First-principles data

When TiIrCoIn (space group F-43m, #216) is calculated with OFR2, the computed Eg is 0.00 eV. When WMo2S5Te (space group P3m1, #156) is calculated with r2SCAN+D3(BJ), the atomic volume is 19.0 Å³ per atom. When RbCs4AuP2 (space group R-3m) is calculated with LDA, the conduction-band effective mass is 0.46 m0. We ran r2SCAN+SOC on TiV5Sb2 (space group P-4m2, #115) and found that its N(E) within ~0.2 eV of EF is 0.977 states/eV per atom. When TiRuNiZn (space group Pmmm) is calculated with PBEsol, the compression modulus is 202 GPa. When NaSnH (space group Ama2, #40) is calculated with PET-OMAD-S (machine-learned potential), the formation energy from the elements is -0.12 eV per atom. Experiment gives SrCN2 (R-3m) a = 3.973, c = 15.028 Å (293 K, diffraction). When beta-SrCN2 (space group R-3m) is calculated with PBEsol, the volumetric mass density is 3.130 g/cm^3, the average nearest-neighbor distance is 1.580 Å, the lattice constant a is 3.946 Å, the lattice constant c is 15.07 Å and the average distance d_avg from Sr to the 6 nearest atoms is 2.610 Å. We ran PBEsol on V5Al (space group Cmmm) (at 5 GPa) and found that its computed Eg is 0.00 eV. When Pd2CuIn (space group I4/mmm, #139) is calculated with PBEsol, the computed Eg is 0.00 eV. When LaIr2B2N (space group I4/mmm, #139) (+0.8% axial strain in the [001] direction) is calculated with HSE06, the N(E) within ~0.2 eV of EF is 0.102 states/eV per atom, the strain energy Es is 0.542 meV/atom and the applied uniaxial stress (σ > 0 for tension) is 1.975 GPa. We ran PET-MAD-S 1.6 (machine-learned potential) on Ba4Cd2BiAsSb2 (space group Pm, #6) and found that its compression modulus is 30 GPa. We ran PBEsol on Al4PAs2Sb (space group I-4, #82) and found that its formation energy from the elements is -0.37 eV per atom. We ran HSE06 on AlZrZn2 (space group P4/mmm) (remark: without LO-TO splitting) and found that its highest phonon wavenumber at q = 0 (without LO–TO splitting) is 243 cm-1. When RbLiZrF6 (space group P312, #149) is calculated with HSE06, the computed lowest direct band-gap energy E_dir is 9.458 eV, the G_Hill is 10.98 GPa, the Hill Young's modulus EH is 28.57 GPa, the C11 is 45.12 GPa, the C12 is 20.43 GPa and the C13 is 13.89 GPa. We ran PBEsol on TiWP2 (space group P-3m1, #164) and found that its atomic volume is 14.4 Å³ per atom. We ran r2SCANh on Sr4ZnCdP2As2 (space group Pm, #6) and found that its atomic volume is 28.9 Å³ per atom. When CdLa3O (space group Pm-3m, #221) (+2% [110] uniaxial strain, lateral dimensions fixed) is calculated with PBEsol, the lowest zone-center optical phonon frequency (negative if imaginary) is 67.19 cm-1. When CaLaRu2Sn2 (space group P4mm, #99) is calculated with r2SCAN (remark: without LO-TO splitting), the highest phonon wavenumber at q = 0 (without LO–TO splitting) is 216 cm-1. When VMo3Ga2C2 (space group P3m1) is calculated with PBEsol (remark: without LO-TO splitting), the highest phonon wavenumber at q = 0 (without LO–TO splitting) is 670 cm-1. When Y4S5Te (space group C2/m, #12) is calculated with PET-OMAD-S (machine-learned potential), the atomic volume is 26.4 Å³ per atom. When AgHfNbO5 (space group C2/c, #15) is calculated with evGW@r2SCAN, the computed lowest direct band-gap energy E_dir is 4.684 eV. In experiments on unstrained Cu2HgGeS4 (high-temperature orthorhombic, Pmn21), the band gap is 1.6 eV. We ran PBE0 on stannite Cu2HgGeS4 (space group I-42m, #121) (+1% biaxial strain in (110), no Poisson relaxation) and found that its computed lowest direct band-gap energy E_dir is 1.719 eV. When Mg2Li (space group C2/c, #15) is calculated with LDA, the N(E) within ~0.2 eV of EF is 0.445 states/eV per atom. When CuAg2VTe4 (space group P-42m, #111) is calculated with LDA (remark: doubtful: the cell and its end members may not have kept one structure), the alloy formation enthalpy from the P-43m parent compounds Cu3VTe4 and Ag3VTe4 is -5.529 meV/atom. We ran LDA on Ir3Pd (space group R-3m, #166) and found that its atomic volume is 13.9 Å³ per atom. When MoPt8 (space group I4/mmm, #139) is calculated with r2SCAN, the lowest zone-center optical phonon frequency (negative if imaginary) is 80.84 cm-1. In the lab, Cs2TeCl6 (Fm-3m) shows an optical gap of 2.51 eV (powder, optical absorption edge). When vacancy-ordered double perovskite Cs2TeCl6 is calculated with SCAN, the computed Eg is 2.79 eV. When Zn7S5Te2 (space group R3m, #160) is calculated with PBEsol (remark: without LO-TO splitting), the highest phonon wavenumber at q = 0 (without LO–TO splitting) is 333 cm-1. When Cr2InB2 (space group Cmmm, #65) (+1.5% axial strain in the [010] direction) is calculated with r2SCAN, the N(E) within ~0.2 eV of EF is 0.698 states/eV per atom, the strain energy Es is 1.299 meV/atom and the applied uniaxial stress (σ > 0 for tension) is 2.566 GPa. When TeO2 (space group Fdd2, #43) (+3% equibiaxial strain in (001)) is calculated with r2SCAN, the lattice strain perpendicular to the (001) planes is -2.642 %. When layered hexagonal MgMoN2 (+2% axial strain in the [0001] direction) is calculated with RS-DDH, the computed Eg is 1.39 eV. When NiCu2Si (space group I4/mmm) is calculated with vdW-DF3-opt2, the N(E) within ~0.2 eV of EF is 0.354 states/eV per atom, the mean magnitude of the group velocity on the Fermi surface is 6.507 10⁵ m/s, the G_Hill is 50.69 GPa, the Hill Young's modulus EH is 139.0 GPa, the C11 is 221.5 GPa and the C12 is 202.9 GPa.